Calculated properties

compound & symmetry & case & method & remark & result & experimental value \\
\hline
SiC2 & P-3m1 & (11-20) surface, 4.4 Å film & RPBE & - & electron affinity 4.5 eV & - \\
TlPb & R-3m & (11-20) surface, 6.9 Å film & DFT-LDA & - & density of states within about 0.2 eV of the Fermi level 0.542 states/eV per atom & - \\
SnGe9 & R3m & Al substituting for Sn, 1 in 4 & GFN1-xTB (tight binding) & - & density of states within about 0.4 eV of the Fermi level 0.114 states/eV per atom & - \\
HfSnTe4 & I-4 & under -1.2% of biaxial strain in the (001) plane & GGA-PBEsol & - & theoretical widest gap near the Fermi level 0.249 eV; theoretical gap between filled and empty levels 0.249 eV & - \\
Ta3NbC4 & Pmmm & neutral Nb-on-Ta antisite (site 1 of 2), 32-atom cell & LAK & - & density of states within about 0.4 eV of the Fermi level 0.293 states/eV per atom & - \\
ferroelectric orthorhombic ZrO2 & - & (100)-oriented surface, 8.0 Å film & r2SCAN meta-GGA & doubtful: the cells may differ in a second way, such as a distortion that only some of them made, so their differences needn't come from the stated change & ionization potential 7.5 eV & - \\
W2SeTe3 & C2/m & sheet, 2 layers & DFT-LDA & - & theoretical band gap 1.0 eV & - \\
Co2IrAl3 & P-3m1 & - & GGA-PBEsol & - & shear modulus (Hill average) 111.7 GPa; Young's modulus (Hill average) 284.6 GPa; highest zone-centre vibration of the computed cell 388.1 cm⁻¹; Drude plasma energy (mean over directions) 4.166 eV; Drude plasma energy (in the basal plane) 4.176 eV; Drude plasma energy (along c) 4.146 eV & - \\
In3PAsSb & Cm & (010)-oriented surface, 8.7 Å film & GGA-PBEsol & - & theoretical smallest direct gap 0.970 eV & - \\
GaAl3N4 & Cm & (010)-oriented surface, 4.7 Å film & GGA-PBE & - & theoretical band gap 1.9 eV & GaAl3N4 (alloy, P63mc): band gap = 5.2 eV (film, doped, 295 K, photoluminescence) \\
Ge4Te3Se & R3m & - & GGA-PBEsol & - & hole mass (harmonic mean over directions) 0.101 m_e; shear modulus (Hill average) 28.98 GPa; Young's modulus (Hill average) 70.73 GPa; elastic constant C11 95.96 GPa; elastic constant C12 21.01 GPa; elastic constant C13 27.55 GPa & - \\
TaNb2C3 & I4/mmm & - & GGA-PBE & - & lattice constant a 3.168 Å; lattice constant c 13.46 Å; density 9.904 g/cm³; mean distance to the nearest neighbour 2.227 Å; shortest distance between two atoms 2.221 Å & - \\